First-principles data

We ran MS0 on Zr2FeSi2 (space group C2/m) (-0.5% uniaxial strain along [001]) and found that its theoretical band gap is 0.00 eV.
When orthorhombic Sb₂O₂Se (space group Immm, orthorhombic) is calculated with rMS-RPBEl, the density of states within about 0.2 eV of the Fermi level is 0.069 states/eV per atom.
When rhombohedral CsIO₃ (space group R3m, rhombohedral) ((0001) plane strained biaxially by -0.8%) is calculated with DFT (r2SCAN) (remark: without LO-TO splitting), the top optical phonon is 771 cm-1.
When orthorhombic ordered NiGe₀.₅Si₀.₅ (space group Pmc2₁, orthorhombic) (+1.6% axial strain in the [100] direction) is calculated with rSCAN (remark: doubtful: the k-mesh, or the interpolation on it, may be too coarse), the density of states within about 0.2 eV of the Fermi level is 0.265 states/eV per atom.
We ran DFT (PBEsol) on trigonal Ge₃Si₄C₅ (space group P3m1, trigonal) and found that its volume is 12.5 Å³/atom.
We ran DFT (r2SCAN) on Tl2VI5Br (space group I4mm) (remark: doubtful: the gap is so narrow that the bands may be inverted) and found that its mean electron mass is 1.19 m_e.
We ran DFT (r2SCAN) on orthorhombic Au₃Sb₂ (space group Ibam, orthorhombic) and found that its energy of formation is 0.02 eV/atom.
We ran r2SCAN+D3(BJ)-ATM on C9H7N5 (space group P-1) (at 1.5 GPa) and found that its volume is 9.2 Å³/atom. As measured, C9H7N5 (P-1) at ambient pressure has a volume of 10.68 Å³/atom (293 K, diffraction).